Formula & Space group & System & Functional & Remark & Result & lab value \\
\hline
AsPO4 & P21/m & O vacancy, site 4f at 0.2 0.56 0.23, in the growth that favours it most & r²SCAN+rVV10 with HSE06 band edges & further charges may be stable; By its imaginary polar vibration the perfect crystal would distort at 0 K, and these numbers are for the undistorted form & E$_{form}$ at the VBM (q = +1) -0.77 eV; E$_{form}$ at the VBM (q = 0) 1.48 eV & - \\
Au2 Se2 Sr1 & I4$_{1}$/amd & - & r²SCAN+rVV10 & - & electric field gradient (EFG) V$_{zz}$ at gold nuclei -42.1 ×10²¹ V/m²; η$_{Q}$(Au) 0.33 & - \\
Cs2TlTa6Cl18 & R-3 & - & r²SCAN+rVV10 & - & nearest-neighbour Ta–Cl distance 2.45 Å; nearest-neighbour Tl–Cl distance 3.11 Å; nearest-neighbour Cs–Cl distance 3.36 Å & - \\
CuNbO3 & C2/m & - & GW (G0W0 from r²SCAN) & - & calculated band gap 2.29 eV & band gap 1.89 eV (powder, diffuse reflectance) \\
Au1 In8 La2 & P4/mmm & Mössbauer signal from 197Au nuclei & r²SCAN & - & QS(Au) -0.05 mm/s & - \\
B1 Fe1 O4 Pb1 & Pnma & - & r²SCAN+SOC & - & orbital moment of Fe for c-axis magnetisation 0.016 Bohr magnetons; μ$_{orb}$ of Fe (spins ∥ a) 0.015 Bohr magnetons & - \\
Ga1 Pt2 Ti3 & P4/mmm & - & r²SCAN & - & Weiss constant θ 288 K & - \\
Pna21 CdP2(100) on P-43m Cu3VS4(100) & - & - & r²SCAN+rVV10 & - & work of separation W$_{sep}$ 0.64 J/m2; interface dipole barrier -1.00 eV & - \\
Ge1 O5 Sn3 & P2$_{1}$ & - & r²SCAN & - & root-mean-square displacement of Sn along one axis at 298 K 0.116 Å; root-mean-square displacement of Ge along one axis at 298 K 0.082 Å; root-mean-square displacement of O along one axis at 298 K 0.112 Å & - \\
Au2 Ba1 Sn2 & I4/mmm & Mössbauer signal from 197Au nuclei & r²SCAN & - & QS(Au) -0.83 mm/s; electric field gradient (EFG) V$_{zz}$ at gold nuclei -7.82 ×10²¹ V/m²; η$_{Q}$(Au) 0.00 & - \\
SrLaIrO6 & P-31c & - & r²SCAN & - & T$_{C}$ 151 K; magnon stiffness 196 meV Å²; exchange stiffness 1.1 pJ/m & - \\
Al1 Au1 Ca1 Mg1 & Cmc2$_{1}$ & - & r²SCAN & - & electric field gradient (EFG) V$_{zz}$ at gold nuclei 22.7 ×10²¹ V/m²; η$_{Q}$(Au) 0.17; modulus of the gold nuclear quadrupole coupling e²Qq/h 301 MHz; highest Au NQR frequency 151 MHz & - \\
Co3 Ni1 Pt12 & P4/mmm & - & r²SCAN+SOC & - & orbital moment of Ni for c-axis magnetisation 0.029 Bohr magnetons; orbital magnetic moment of nickel with spins along [110] 0.017 Bohr magnetons & - \\
Ba2 Bi1 & Pnma & - & r²SCAN+rVV10 & - & cohesive energy 3.33 eV/atom & - \\
Mg2 Sr3 & R$\bar{3}$c & - & r²SCAN & - & bulk resistivity times mean free path along the axis where the product is largest 38.6 ×10⁻¹⁶ Ω m² & - \\
I-42d SiO2(110) on P21/m ZrSe3(001) & - & - & r²SCAN+rVV10 & - & smallest cross-interface atomic separation 3.17 Å & - \\